DFT results

Crystal & Space group & System & Method & Cell volume per atom [Å³/atom] & observed \\
\hline
SrAl₂O₄ (strontium aluminate) & C2 & +0.75% (010) biaxial strain & rigid-ion Morse (force field) & 13.4 & unstrained SrAl2O4 (P21): volume 13.71 Å³/atom (diffraction) \\
chalcopyrite silver gallium selenide & - & - & MACE-MPA-0+D3(BJ) (machine-learned potential) & 24.7 & volume 24.42 Å³/atom (diffraction) \\
Mo2C & R-3m & - & r2SCAN+rVV10 & 12.3 & - \\
stannite Cu₂CdSnTe₄ & - & - & BEEF-vdW & 32.1 & - \\